- CaFeSi2O6 (C2/c, #15): r²SCAN+U (remark: in its own antiferromagnetic order) net magnetization 0.0 μ_B/atom
- rock-salt CrN (Fm-3m): DFT-PBEsol m_spin(Cr) 1.88 Bohr magnetons [measured: ordered moment = 2.4 μB (for Cr, in the orthorhombic phase below the Néel point, by neutron diffraction)]